Simulation summary

* InAl₂Sb₃ (No. 119): DFT-LDA calculated Eg^dir 0.695 eV
* niningerite (magnesium monosulfide), +1% biaxial strain in the (001) plane: HSE06@PBE calculated Eg^dir 4.816 eV
* 2H-stannic sulfide (No. 164), -0.5% biaxial strain in the (0001) plane: r2SCAN0 calculated Eg^dir 3.658 eV; vs lab value: unstrained SnS2 (CdI2 type (C6), P-3m1): smallest direct gap = 2.88 eV (direct transition, optical absorption)
* low quartz (silicon(IV) oxide), +1.2% uniaxial strain along [0001]: mBJ calculated Eg^dir 8.589 eV; vs lab value: unstrained SiO2 (P42/mnm): optical gap = 8.75 eV (single crystal, 290 K, optical absorption threshold)
* PtS (P42/mmc), -3% biaxial strain in the (001) plane, other dimensions held: GGA-PBE calculated Eg^dir 0.508 eV; vs lab value: PtS (tetragonal, B17, P42/mmc): band gap = 0.64 eV (polycrystal, thermal gap, p-type)
* Li2CN2 (I4/mmm), +5.4% shear strain between [100] and [001]: WC calculated Eg^dir 3.867 eV
* B₂AsSb (No. 115), -2.25% biaxial strain in the (001) plane: PBE0 calculated Eg^dir 2.296 eV
* layered LiRhO2 (R-3m): PW91 calculated Eg^dir 1.358 eV
* GeSSe (No. 156), -1.5% uniaxial strain along [0001]: HSE calculated Eg^dir 1.460 eV
* cubic boron monophosphide, at 2 GPa: HSE calculated Eg^dir 4.408 eV; vs lab value: BP (F-43m): smallest direct gap = 4.25 eV (film, photo- and electroreflectance)
* GaAlO₃ (No. 160), +0.5% biaxial strain in the (0001) plane: PBE+D3(BJ) calculated Eg^dir 1.967 eV; vs lab value: GaAlO3 (alloy, R-3c): band gap = 6.45 eV (film, XPS energy-loss onset)
* cubic cadmium(II) selenide (No. 216), at 4 GPa: GW (G0W0@PBE) calculated Eg^dir 1.453 eV; vs lab value: CdSe (zincblende, F-43m) at ambient pressure: band gap = 1.7 eV (300 K)
* rock-salt sodium bromide (No. 225), -1.5% biaxial strain in the (110) plane, other dimensions held: HSE calculated Eg^dir 5.337 eV; vs lab value: unstrained NaBr (NaCl structure, Fm-3m): band gap = 7.5 eV (approximate value)
* tungsten(IV) selenide (WSe₂) (No. 160), on the lattice of WS2: DFT-LDA calculated Eg^dir 1.532 eV; vs lab value: WSe2 (P63/mmc): smallest direct gap = 1.69 eV (as the energy of the A exciton, extrapolated to 0 K, by reflectance contrast spectroscopy, on a flake 20 nm thick)
* zinc-blende aluminum monophosphide (No. 216): GGA-PBE calculated Eg^dir 3.269 eV; vs lab value: smallest direct gap = 3.6 eV (298 K)
* famatinite-type InGa3P4 (I-42m): HSE06@PBE calculated Eg^dir 2.201 eV